First-principles data

Q: What does r²SCAN give for WIr8Tl [I4/mmm]?
A: The average volume per atom is 16.0 Å³ per atom.

Task: estimate the r2SCANh result for MoTe15O48 [R-3].
Answer: calculated electronic band gap E_g with SOC included 3.02 eV, crystallographic density D_x 6.29 g/cm³ and signed distance to the hull of all other phases (positive above) 8 meV atom⁻¹

Task: estimate the r2SCAN+U result for barium zinc nickel oxide (Ba2ZnNiO5) [Amm2].
Answer: net magnetic moment μ 0.00 μ_B/atom

Q: What does r²SCAN give for SrLaZnSbO6 [P-1]?
A: The incompressibility is 148 GPa.

Task: estimate the r²SCAN result for platinum tin telluride (PtSnTe) [Pbca].
Answer: net magnetic moment μ 0.00 μ_B/atom

Task: estimate the r²SCAN result for the (001) surface of LaYI2Cl4 [Amm2].
Answer: surface energy 0.04 J/m^2

Task: estimate the HSE06+D3 result for zincblende ScP.
Answer: net magnetic moment μ 0.00 μ_B/atom

Task: estimate the r2SCAN+rVV10 result for magnesite (MgCO3) [R-3c].
Answer: average volume per atom 9.1 Å³ per atom
In the lab, it shows a volume of 9.31 Å³/atom (297 K, diffraction).

Task: estimate the r2SCAN+rVV10 result for the (01-18) surface of scandium indium selenide (ScInSe3) [R3m].
Answer: surface energy 0.51 J/m^2

Q: What does r²SCAN give for indium aluminum phosphide (InAl2P3) [Cmc2_1]?
A: The formation enthalpy is -0.62 eV per atom.

Task: estimate the r2SCAN+rVV10 result for 4H-InN [P6_3mc].
Answer: crystallographic density D_x 6.91 g/cm³, signed distance to the hull of all other phases (positive above) 7 meV atom⁻¹ and cohesive energy E_c 3.85 eV per atom
As measured, InN (wurtzite, P63mc) has a density of 6.88 g/cm³ (300 K) and a cohesive energy of 175 kcal/mol.

Task: estimate the LDA result for nickel zirconium telluride (NiZr2Te2) [P-3m1].
Answer: average volume per atom 23.1 Å³ per atom

Task: estimate the r²SCAN result for lithium lutetium oxide (LiLuO2) [I4_1/amd].
Answer: crystallographic density D_x 7.45 g/cm³, signed distance to the hull of all other phases (positive above) 8 meV atom⁻¹ and cohesive energy E_c 6.03 eV per atom

Task: estimate the HSE result for In3Al3SiS8 [C2].
Answer: calculated smallest direct band-gap energy E_g,dir 2.06 eV

Q: What does r²SCAN give for VS [Pmmn]?
A: The site magnetic moment (max.) is 2.34 μB, the magnetic polarization J is 0.00 T and the energy gain of the FM state over the most stable alternative spin configuration is -242 meV per magnetic atom.

Q: What does HSE give for potassium zirconium telluride (K2ZrTe3) [C2/m]?
A: The calculated smallest direct band-gap energy E_g,dir is 1.89 eV and the calculated electronic band gap E_g with SOC included is 1.49 eV.